Simulation summary

anatase TiO2 with 3 B for Ti and 1 interstitial B in 16 formula units, lowest arrangement found, stress-free, space group P1, the ideal anatase cell's axes a ≤ b
functional: r²SCAN+rVV10
remark: not checked against measurements
a-axis length: 3.801 Å
b-axis lattice constant: 3.817 Å
unit cell parameter c: 9.288 Å
volume per f.u.: 33.66 Å³
largest departure of a unit-cell angle from 90°: 1.6 °

polar orthorhombic (Pca21) ZrO2 with Sn on 6.25% of the cation sites, (111) film at 0% biaxial strain, one quasi-random Zr30Sn2O64 cell
functional: PBEsol
remark: not checked against measurements
cell length a: 5.266 Å
b lattice parameter: 5.045 Å
c lattice parameter: 5.070 Å

AlN with 4.17% of anion sites occupied by P, in the layered hexagonal form held flat, Al48P2N46 supercell, zero stress
functional: r2SCAN
remark: not checked against measurements
cell length a: 3.315 Å
c lattice parameter: 4.244 Å

sphalerite-type AlN with P on 2.08% of the anion positions, Al48PN47 supercell, zero stress
functional: r²SCAN+rVV10
remark: not checked against measurements
cell length a: 4.388 Å

vacancy-compensated Mg-doped Pca2₁ Hf0.25Zr0.75O2, Mg on 6.25% of cation sites and vacancies on 3.12% of O sites, fully relaxed Zr23Hf7Mg2O62 supercell, one special quasi-random structure
functional: r2SCAN
remark: not checked against measurements
cell length a: 5.245 Å
b lattice parameter: 5.067 Å
c lattice parameter: 5.102 Å

Si/C co-substituted B1-Al0.67Sc0.33N (Si on 4.17% of cation sites, C on 4.17% of anion sites), fully relaxed Al30Sc16Si2C2N46 supercell, one special quasi-random structure
functional: r²SCAN+rVV10
remark: not checked against measurements
cell length a: 4.215 Å

Au2Ca (space group Imma)
functional: r2SCAN
cell length a: 4.5971 Å
b lattice parameter: 7.079 Å
unit-cell parameter c: 8.2452 Å
measured: a = 4.6, b = 7.085, c = 8.055 Å (diffraction, on the paper's own axes)

a (001) superlattice of perovskite BaTiO3 and BaZrO3, 3 and 1 cation planes in turn, stress-free, space group Pmc21, pseudocubic axes a ≤ b
functional: PBEsol
remark: not checked against measurements
a-axis length: 4.081 Å
b-axis lattice constant: 4.081 Å
unit cell parameter c: 3.989 Å
volume per f.u.: 66.44 Å³
mean bridging-anion bond angle between neighbouring octahedra: 170.4 °
largest departure of a unit-cell angle from 90°: 0.3 °

tungsten carbide (space group P-6m2), WC prototype, hydrostatic pressure fixed at 4 GPa
functional: PBEsol
cell length a: 2.889 Å
unit-cell parameter c: 2.820 Å
measured: WC (simple hexagonal, P-6m2) at ambient pressure: a = 2.906, c = 2.837 Å (298 K)

polar orthorhombic (Pca21) Hf0.5Zr0.5O2 with C on 3.12% of the anion sites and compensating vacancies on 3.12% of the O sites, fully relaxed Hf16Zr16C2O60 supercell, one special quasi-random structure
functional: PBEsol
remark: not checked against measurements
cell length a: 5.215 Å
b lattice parameter: 5.059 Å
c lattice parameter: 5.078 Å

Al0.75Sc0.25N with 4.17% of anion sites occupied by P, in the layered hexagonal form held flat, fully relaxed Al36Sc12P2N46 supercell, one special quasi-random structure
functional: PBEsol
remark: not checked against measurements
cell length a: 3.426 Å
c lattice parameter: 4.323 Å

wurtzite ZnS doped with 16.7% Mg on the cation sites, fully relaxed Zn40Mg8S48 supercell, one special quasi-random structure
functional: r²SCAN+rVV10
remark: not checked against measurements
cell length a: 3.828 Å
c lattice parameter: 6.265 Å